ordered CuSi0.5Ge0.5AsS [R3m, No. 160], periodic 1/1 multilayer / MACE-MPA-0 (machine-learned potential) / c44: 23.61 GPa / Poisson's ratio (Voigt–Reuss–Hill average): 0.313 / vL (polycrystal): 4.684 km/s / vt (polycrystal): 2.445 km/s / Debye temperature (elastic): 299.8 K
ZnCsP [P6_3/mmc, No. 194] / PET-OMAD-S (machine-learned potential) / c44: 16.68 GPa / largest normal-mode wavenumber at the simulation cell's Brillouin-zone center: 313.0 1/cm / Poisson's ratio (Voigt–Reuss–Hill average): 0.219 / vL (polycrystal): 3.919 km/s / vt (polycrystal): 2.350 km/s / Debye temperature (elastic): 256.9 K
Ni3Nb [P6_3/mmc, No. 194] / SevenNet-l3i5 (machine-learned potential) / c44: 38.40 GPa / largest normal-mode wavenumber at the simulation cell's Brillouin-zone center: 249.1 1/cm / Poisson's ratio (Voigt–Reuss–Hill average): 0.408 / vL (polycrystal): 5.351 km/s / vt (polycrystal): 2.113 km/s / Debye temperature (elastic): 308.3 K
NiPd2Ta [I4/mmm, No. 139] / EAM (force field) (remark: doubtful: it relaxed to a cell whose proportions differ from the given one's by over 8%) / c44: 58.45 GPa / largest normal-mode wavenumber at the simulation cell's Brillouin-zone center: 220.8 1/cm / Poisson's ratio (Voigt–Reuss–Hill average): 0.420
anatase-type zirconium oxide / GGA-PBEsol / c44: 16.19 GPa / Poisson's ratio (Voigt–Reuss–Hill average): 0.406 / vL (polycrystal): 6.968 km/s / vt (polycrystal): 2.771 km/s / Debye temperature (elastic): 385.8 K; vs expt.: ZrO2 (phase not stated): Poisson's ratio = 0.31 (298 K), longitudinal speed of sound = 7020 m/s, or 7.02 km/s (ceramic, sample density 5.70 g/cm3), transverse speed of sound = 3660 m/s (ceramic, sample density 5.70 g/cm3)
In2Ni [I4/mcm, No. 140] / SevenNet-0 (machine-learned potential) / c44: 13.92 GPa / largest normal-mode wavenumber at the simulation cell's Brillouin-zone center: 182.8 1/cm / Poisson's ratio (Voigt–Reuss–Hill average): 0.401 / vL (polycrystal): 3.563 km/s / vt (polycrystal): 1.448 km/s / Debye temperature (elastic): 181.2 K
ScAgS2 [I-42d, No. 122] / PET-MAD-S 1.6 (machine-learned potential) / c44: 9.80 GPa / largest normal-mode wavenumber at the simulation cell's Brillouin-zone center: 344.1 1/cm / Poisson's ratio (Voigt–Reuss–Hill average): 0.437 / vL (polycrystal): 4.208 km/s / vt (polycrystal): 1.409 km/s / Debye temperature (elastic): 165.0 K
InCr4 [I4/m, No. 87] / PET-OMat-S (machine-learned potential) (remark: not the ground state) / c44: 62.33 GPa / largest normal-mode wavenumber at the simulation cell's Brillouin-zone center: 292.1 1/cm / Poisson's ratio (Voigt–Reuss–Hill average): 0.349 / vL (polycrystal): 5.719 km/s / vt (polycrystal): 2.757 km/s / Debye temperature (elastic): 389.8 K
BiIn2CoLa [P4/mmm, No. 123] / PET-OMat-S (machine-learned potential) / c44: 17.10 GPa / Poisson's ratio (Voigt–Reuss–Hill average): 0.321 / vL (polycrystal): 3.298 km/s / vt (polycrystal): 1.692 km/s / Debye temperature (elastic): 189.9 K
wurtzite gallium(III) nitride / PET-MAD-S 1.6 (machine-learned potential) / c44: 93.65 GPa / Poisson's ratio (Voigt–Reuss–Hill average): 0.257 / empirically estimated Vickers hardness: 16.52 GPa / vL (polycrystal): 7.398 km/s / vt (polycrystal): 4.231 km/s / Debye temperature (elastic): 622.4 K; vs expt.: C44 = 105 GPa (298 K), Poisson's ratio = 0.18 (single crystal, 298 K), Knoop hardness = 10.8 GPa (wurtzite, 300 K), longitudinal speed of sound = 7.799 km/s (single crystal, average of measured single-crystal elastic constants), transverse speed of sound = 4.44 km/s (from the single-crystal elastic constants), Debye temperature = 600 K (wurtzite)
Ga3Rh2Ir [P4/mmm, No. 123] / PET-OMat-S (machine-learned potential) / c44: 69.10 GPa / Poisson's ratio (Voigt–Reuss–Hill average): 0.362 / vL (polycrystal): 4.701 km/s / vt (polycrystal): 2.185 km/s / Debye temperature (elastic): 303.1 K
Al2Co2Ge [P-3m1, No. 164] / SevenNet-l3i5 (machine-learned potential) / c44: 67.33 GPa / Poisson's ratio (Voigt–Reuss–Hill average): 0.311 / vL (polycrystal): 6.274 km/s / vt (polycrystal): 3.288 km/s / Debye temperature (elastic): 459.3 K
Pt2Pd2SiGe [P4/nmm], 2 + 2 superlattice / PET-OMat-S (machine-learned potential) / c44: 20.76 GPa / Poisson's ratio (Voigt–Reuss–Hill average): 0.399 / vL (polycrystal): 4.163 km/s / vt (polycrystal): 1.710 km/s / Debye temperature (elastic): 229.7 K
RuAlMo4N2 [P-6m2, No. 187], periodic 1/1 multilayer / PET-MAD-S 1.6 (machine-learned potential) / c44: 83.79 GPa / Poisson's ratio (Voigt–Reuss–Hill average): 0.294 / vL (polycrystal): 6.555 km/s / vt (polycrystal): 3.540 km/s / Debye temperature (elastic): 507.1 K
SnPdCu [I4/mmm, No. 139] / MACE-MPA-0 (machine-learned potential) / c44: 35.93 GPa / largest normal-mode wavenumber at the simulation cell's Brillouin-zone center: 185.3 1/cm / Poisson's ratio (Voigt–Reuss–Hill average): 0.370 / vL (polycrystal): 3.934 km/s / vt (polycrystal): 1.789 km/s / Debye temperature (elastic): 232.6 K
AlNiMg2 [P6_3/mmc, No. 194] / EAM (force field) / c44: 25.85 GPa / largest normal-mode wavenumber at the simulation cell's Brillouin-zone center: 309.2 1/cm / Poisson's ratio (Voigt–Reuss–Hill average): 0.389 / vL (polycrystal): 5.504 km/s / vt (polycrystal): 2.343 km/s / Debye temperature (elastic): 295.3 K
RuCoCuGa [P4mm] / PET-OMat-S (machine-learned potential) / c44: 115.5 GPa / largest normal-mode wavenumber at the simulation cell's Brillouin-zone center: 239.5 1/cm / Poisson's ratio (Voigt–Reuss–Hill average): 0.346
LiEuTeH [P4/nmm, No. 129] / GGA-PBEsol / c44: 37.22 GPa / largest normal-mode wavenumber at the simulation cell's Brillouin-zone center: 877.9 1/cm / largest single-site spin moment (m_max): 6.675 μ_B / Poisson's ratio (Voigt–Reuss–Hill average): 0.214 / vL (polycrystal): 3.510 km/s / vt (polycrystal): 2.117 km/s
Ba4SbBiO [I4mm, No. 107] / MACE-MPA-0 (machine-learned potential) / c44: 12.12 GPa / Poisson's ratio (Voigt–Reuss–Hill average): 0.255 / vL (polycrystal): 2.941 km/s / vt (polycrystal): 1.686 km/s / Debye temperature (elastic): 165.2 K
NiCo2Ru3 [P3m1, No. 156] / MACE-MPA-0 (machine-learned potential) / c44: 96.36 GPa / Poisson's ratio (Voigt–Reuss–Hill average): 0.278 / vL (polycrystal): 6.159 km/s / vt (polycrystal): 3.415 km/s / Debye temperature (elastic): 486.0 K
Fr2ZnCdAs2 [P-6m2], 1 + 1 superlattice / HSE12s / c44: 10.86 GPa / Poisson's ratio (Voigt–Reuss–Hill average): 0.251 / vL (polycrystal): 2.852 km/s / vt (polycrystal): 1.643 km/s / Debye temperature (elastic): 166.8 K
Sc3C [R-3m, No. 166] / PET-OMat-S (machine-learned potential) / c44: 13.12 GPa / Poisson's ratio (Voigt–Reuss–Hill average): 0.298 / vL (polycrystal): 5.850 km/s / vt (polycrystal): 3.139 km/s / Debye temperature (elastic): 385.7 K
Ba2PtCuBi2 [P-6m2] / PET-MAD-S 1.6 (machine-learned potential) / c44: 23.54 GPa / largest normal-mode wavenumber at the simulation cell's Brillouin-zone center: 148.8 1/cm / Poisson's ratio (Voigt–Reuss–Hill average): 0.299 / vL (polycrystal): 3.079 km/s / vt (polycrystal): 1.649 km/s / Debye temperature (elastic): 174.2 K
ZnCd5SeSTe4 [P3m1], 1 + 1 superlattice / Stillinger-Weber (force field) / c44: 22.39 GPa / largest normal-mode wavenumber at the simulation cell's Brillouin-zone center: 339.8 1/cm / Poisson's ratio (Voigt–Reuss–Hill average): 0.289 / vL (polycrystal): 3.774 km/s / vt (polycrystal): 2.057 km/s / Debye temperature (elastic): 219.1 K